First-principles data

Within DFT-PBE, GaAlSb2 in Cm is found to have a density of electronic states g(E) within roughly 0.2 eV on either side of the Fermi level of 0.407 states/eV per atom and an avg. Fermi velocity vF of 8.917 10⁵ m/s.

Within DFT-PBEsol, AlTi(0 1 0) surface in C2/m (4.4 Å film) is found to have a mean nearest-neighbour (NN) spacing of 2.640 Å, a geometric slab thickness excluding atomic radii of 2.875 Å and a minimum distance between any two atoms of 2.591 Å.

InScY₂N₄ in R3m was studied in PET-MAD-S 1.6+D3(BJ) (machine-learned potential), where its bulk modulus equals 169 GPa.

Within HSE03, a sheet of SiSSe in P3m1 (4 layers) (remark: doubtful) is found to have an EA of 4.8 eV.

The (10-10) surface of hexagonal-diamond Ge in P63/mmc (17.3 Å film, hydrogen-capped) was studied in DFT-HSE06 (remark: doubtful: the step to a band edge, which was taken from another method's bands, may not hold here), where its EA equals 3.5 eV.

Within PET-OMat-S (machine-learned potential), In3Ga3PAs5 in P3m1 is found to have an enthalpy of formation of -0.3 eV atom⁻¹.

Within PBE+D3(BJ), Mo₃WS₃Se₅ in P3m1 is found to have an a of 3.227 Å and a c lattice constant of 24.99 Å.

FeSi-type RuSi(0 0 1) surface (11.8 Å film) was studied in DFT-PBEsol (remark: doubtful: it includes the strain energy of another functional's geometry), where its surface energy per unit area equals 2.4 J m-2.

Within revTPSS, H₄MnO₂Br₂ in C2/m (remark: not the ground state) is found to have a largest single-site spin moment (m_max) of 4.450 μB.

ZrN in P63/mmc was studied in DFT-PBE (remark: doubtful), where its avg. Fermi velocity vF equals 4.597 10⁵ m/s.

The (11-20) surface of SnGe3 in P3m1 (6.2 Å film, hydrogen-capped) was studied in DFT-PBE, where its EA equals 3.2 eV.

Within mBJ, Zn₂Mg₃Cd₃S₅Se₃ in Cm is found to have a harmonic average of the effective mass of holes over crystal directions of 0.832 mₑ.

Within DFT-PBEsol, neutral S on the vanadium site in a sheet of VS₂ (36-atom cell) is found to have a work function Φ of 5.5 eV.

Within r²SCAN+SOC, Ga at the Zn position in ZnSiSb₂ in R3m (1 in 7) is found to have a density of electronic states g(E) within roughly 0.4 eV on either side of the Fermi level of 0.199 states/eV per atom.

Within revTPSS, a neutral Al-site vacancy in Al₂PtLi in Fm3̄m (32-atom cell, from the pure elements) (remark: doubtful: it includes the strain energy of another functional's geometry) is found to have an E_form of 1.9 eV.

A sheet of Bi₂MnSe₂Te₂ in R3̄m (2 layers) was studied in PW91, where its EA equals 4.3 eV.

Al₃GaSb₂As₂ in Amm2 was studied in DFT-r2SCAN, where its D_calc equals 4.343 g/cc, its mean nearest-neighbour (NN) spacing equals 2.533 Å, its a equals 4.187 Å, its cell parameter along the b axis equals 8.378 Å, its c lattice constant equals 11.86 Å and its mean interatomic distance between arsenic and its 4 nearest neighbouring atoms equals 2.503 Å.

Within r²SCAN+D3(BJ)-ATM, a neutral P-site vacancy in zinc-blende GaP (32-atom cell, P-rich) (remark: doubtful: it includes the strain energy of another functional's geometry) is found to have an E_form of 4.3 eV.

Within DFT-PBE, ferroelectric NbLiO₃ in R3c is found to have an enthalpy of formation of -2.6 eV atom⁻¹. Measurements on NbLiO3 (R3c) find a formation enthalpy of -1338 kJ/mol.

NbCoTe2 in P21/c was studied in PBE+D3(BJ), where its cell volume per atom equals 21 Å^3/atom. Experiment gives it a volume of 22.37 Å³/atom (298 K, diffraction).

Al₂RhIr(1 1 0) surface in P4/mmm (4.2 Å film) was studied in DFT-r2SCAN, where its mean nearest-neighbour (NN) spacing equals 2.552 Å, its geometric slab thickness excluding atomic radii equals 2.109 Å and its minimum distance between any two atoms equals 2.549 Å.

Hf₅CN₄ in R3̄m was studied in DFT-PBE, where its density of electronic states g(E) within roughly 0.4 eV on either side of the Fermi level equals 0.277 states/eV per atom.

Within WC, β-AlLi₅O₄(0 1 0) surface (12.8 Å film) (remark: doubtful: it includes the strain energy of another functional's geometry) is found to have a surface energy per unit area of 1.0 J m-2.

PtRu in P6̄m2 was studied in DFT-r2SCAN, where its a equals 2.754 Å, its c lattice constant equals 4.406 Å, its D_calc equals 16.99 g/cc, its mean nearest-neighbour (NN) spacing equals 2.717 Å and its minimum distance between any two atoms equals 2.717 Å.